Re2S6W, free-standing 2D crystal / PBEsol / average nearest-neighbor distance: 2.393 Å / thickness d from the bottommost to the topmost atom: 3.217 Å / unit-cell edge length a: 5.334 Å / mean interatomic distance between rhenium and its 6 nearest neighbouring atoms: 2.391 Å
tetradymite-type Bi2Se2Te, Sn_Bi, 1-in-14 replacement / LDA / calculated max. energy gap near E_F: 0.372 eV / calculated energy separation between the highest filled and lowest empty states: 0.000 eV [experiment: undoped Bi2Se2Te (alloy, R-3m): band gap 0.25 eV (ARPES at 10-80 K)]
wurtzite InP / PBEsol / calculated E_g^dir: 0.393 eV [experiment: InP (P63mc): band gap 1.42 eV (nanostructure, 300 K, photoluminescence)]
I3Y [#148] / PBE+D3(BJ) / direction-averaged optical dielectric constant: 4.579 / orientationally averaged refractive index in the long-wavelength limit: 2.140 / birefringence Δn (n_e − n_o): -0.116
MgO2Zn(11-20) [#156], film 9.8 angstroms in thickness / PBEsol / average nearest-neighbor distance: 1.928 Å / film thickness (nucleus to nucleus): 8.235 Å / shortest interatomic distance: 1.868 Å
SSb2SeTe, free-standing 2D crystal / PBE (remark: doubtful) / electron affinity (EA): 4.55 eV
TaNbP2 [Imm2], (010) surface, 6.7 Å film / LDA / work function Φ: 4.72 eV
D019 SnTi3(0001) [#194], film 9.4 angstroms in thickness / PBEsol / work function Φ: 4.39 eV
MoS2Se2Ta [#8], free-standing 2D crystal, 2L / r2SCAN+rVV10 / D(E) averaged from about 0.2 eV below to about 0.2 eV above E_F: 0.475 states/eV per atom
AlN, sheet / LDA / VBM depth below vacuum: 5.62 eV
In8S5Se [#10] / r2SCAN+D4 / average volume per atom: 26.0 Å³ per atom
Sc3Al2N5 [C2/m], Si substituting for N (next to 4 Al and 2 Sc), 1 in 15 / PBE / net magnetic moment of the simulation cell (spin only): 0.926 Bohr magnetons / largest local spin magnetic moment μ_spin: 0.317 Bohr magnetons
As3In4P [#160], V_In^{×} (site 3 of 4), 32-atom cell, μ_i = μ_i(pure element) / r2SCAN / defect formation enthalpy ΔH_f: 4.40 eV
AlGaO3(11-20) [#161], film 7.3 angstroms in thickness / LDA / VBM depth below vacuum: 7.34 eV
Al2BInSb4 [#25] / PBEsol / unit-cell edge length a: 4.204 Å / cell length b: 8.548 Å / unit cell dimension c: 6.055 Å
Al3As2BSb2 [#38] / r2SCAN / calculated band gap E_g: 0.19 eV
CdMg2O2STeZn [#6] / SevenNet-0 (machine-learned potential) / average volume per atom: 19.9 Å³ per atom
Fe2TeO6 [P42/mnm], (001) surface, 9.0 Å film / PBE (remark: not the ground state) / electron affinity (EA): 5.45 eV
hP12-B2W [#194], B_i^{×}, periodic cell with 48 atoms / PBE / D(E) averaged from about 0.4 eV below to about 0.4 eV above E_F: 0.274 states/eV per atom
O6Pb2TiZr [#25], Cl_O (next to 2 Ti), 1-in-24 replacement / PBEsol / unit-cell edge length a: 4.154 Å / cell length b: 7.994 Å / unit cell dimension c: 4.203 Å / average distance from the dopant site to its 2 nearest neighbors: 2.464 Å / relative variation of the volume per atom: 2.714 %
CuO2Zn [#156], Y_Cu, with 25% yttrium / PBE (remark: doubtful) / D(E) averaged from about 0.4 eV below to about 0.4 eV above E_F: 0.503 states/eV per atom
MgN2Zr(11-20) [#166], film 8.0 angstroms in thickness / HSE06 / calculated E_g^dir: 1.830 eV
cristobalite-like BO4P, V_P^{×}, periodic cell with 48 atoms / PBE+D3 / net magnetic moment of the simulation cell (spin only): 5 Bohr magnetons / largest local spin magnetic moment μ_spin: 1.177 Bohr magnetons
NiTi2 [#225], Ti_Ni^{×}, 24-atom supercell, Ni-rich conditions / PBEsol / defect formation enthalpy ΔH_f: 2.45 eV
MoN4Ta2W [#187] / r2SCAN / D(E) averaged from about 0.4 eV below to about 0.4 eV above E_F: 0.306 states/eV per atom
Ga4S3Se2Te [#1] / PBE / CBM effective mass: 0.17 mₑ
FeSi-type RuSi [#198], As_Si, 1-in-16 replacement / PBEsol / energy of substitution: 1.40 eV
Al2CTe(11-20) [#160], film 7.3 angstroms in thickness / PBE / electron affinity (EA): 3.84 eV
Fe5Ni(010) [#65], film 7.8 angstroms in thickness / PBE / work function Φ: 4.62 eV
AsCl2K4Na4P [#6] / LDA (VWN) / calculated band gap E_g: 0.00 eV
GaAl3N4 [Pm], O substituting for N (site 1 of 4), 1 in 16 / PBEsol+D3(BJ) / calculated max. energy gap near E_F: 2.405 eV / calculated energy separation between the highest filled and lowest empty states: 0.000 eV [experiment: Al0.75Ga0.25N (alloy, wurtzite, P63mc): band gap 5.25 eV (film, 300 K, deep-UV photoluminescence)]
S3Sb4Sc4Se8Te, free-standing 2D crystal / PBEsol / average nearest-neighbor distance: 2.674 Å / thickness d from the bottommost to the topmost atom: 6.849 Å / unit-cell edge length a: 7.808 Å / mean interatomic distance between tellurium and its 3 nearest neighbouring atoms: 2.815 Å / mean interatomic distance between sulfur and its 3 nearest neighbouring atoms: 2.484 Å